Computed values

Formula & Space group & measured & Theory & Result \\
\hline
Ag$_{2}$HgGeTe$_{3}$Se & Cm, #8 & - & HSE06+D3 & calculated direct gap E$_{g}$^dir 0.61 eV; calculated fundamental gap including spin–orbit effects 0.41 eV; density ρ 6.82 g/cm3; energy above the lowest-energy combination of other phases 44 meV/atom \\
RbAuSeS$_{2}$ & C2/c, #15 & - & HSE06 hybrid DFT & calculated direct gap E$_{g}$^dir 2.70 eV; calculated fundamental gap including spin–orbit effects 2.47 eV \\
Zr3WN6 & Ia-3 & - & r2SCAN meta-GGA & calculated direct gap E$_{g}$^dir 1.27 eV \\
CuZn$_{2}$AlTe$_{4}$ & I$\bar{4}$2m, #121 & - & HSE06+D3 & calculated direct gap E$_{g}$^dir 2.41 eV; calculated fundamental gap including spin–orbit effects 2.16 eV; density ρ 5.64 g/cm3; energy above the lowest-energy combination of other phases 1 meV/atom \\
BiSiTe$_{3}$ & R$\bar{3}$, #148 & band gap 0.25 eV (infrared absorption edge) & HSE06 hybrid DFT & calculated direct gap E$_{g}$^dir 1.24 eV; calculated fundamental gap including spin–orbit effects 0.40 eV \\
K$_{2}$P$_{2}$S$_{6}$ & Immm, #71 & - & HSE06 hybrid DFT & calculated direct gap E$_{g}$^dir 2.65 eV \\
Ba$_{2}$MgMoO$_{6}$ & Fm$\bar{3}$m, #225 & band gap 2.7 eV (powder, diffuse reflectance) & HSE06 hybrid DFT & calculated direct gap E$_{g}$^dir 3.51 eV; calculated fundamental gap including spin–orbit effects 3.45 eV \\
SnTe$_{3}$O$_{8}$ & Ia$\bar{3}$, #206 & - & HSE06 hybrid DFT & calculated direct gap E$_{g}$^dir 4.65 eV \\